We ran GLLB-SC on a sheet of ZrSnS4 (+3% uniaxial strain in its plane, at right angles to a shortest lattice vector) and found that its theoretical smallest direct gap is 1.749 eV.
When L10 PtV is calculated with optB86b-vdW, the V/N is 14 Å^3/atom. Experimentally, it has a volume of 14.08 Å³/atom (diffraction).
We ran PET-MAD-S 1.6 (machine-learned potential) on tetragonal Sn2GeC [P-4m2] and found that its V/N is 22 Å^3/atom.
We ran DFT (PBEsol) on monoclinic Sc3BN4 [Pm] and found that its lattice constant a is 4.540 Å, its b lattice parameter is 3.637 Å, its c lattice constant is 11.56 Å, its density ρ is 3.510 g/cm³, its average distance from each atom to its closest neighbor is 1.832 Å and its β angle of the conventional unit cell is 91.58 °.
When monoclinic In2GaScN4 [Pm] is calculated with rVV10 (remark: doubtful: it includes the strain energy of another functional's geometry), the enthalpy of formation is -0.5 eV/atom.
When rock-salt VC is calculated with DFT (LDA), the elastic modulus C44 is 199.0 GPa, the ν_VRH is 0.222, the longitudinal wave velocity of the polycrystalline aggregate is 10.34 km/s, the isotropic aggregate VS is 6.186 km/s and the Debye temperature from elastic constants is 993.6 K. When it is measured, the Poisson's ratio is 0.22 (298 K).
When trigonal VSeTe [P-3m1] is calculated with DFT (PBE) (remark: doubtful), the density of electronic states g(E) within roughly 0.2 eV on either side of the Fermi level is 0.242 states/eV per atom and the spin polarization P close to the Fermi level is -44.55 %.
When NiAl7 [I4/mmm] (+2.4% biaxial strain in the (001) plane) is calculated with DFT (PBEsol), the density of electronic states g(E) within roughly 0.2 eV on either side of the Fermi level is 0.325 states/eV per atom and the average in-plane stress (σxx + σyy)/2 (tensile > 0) is 4.940 GPa.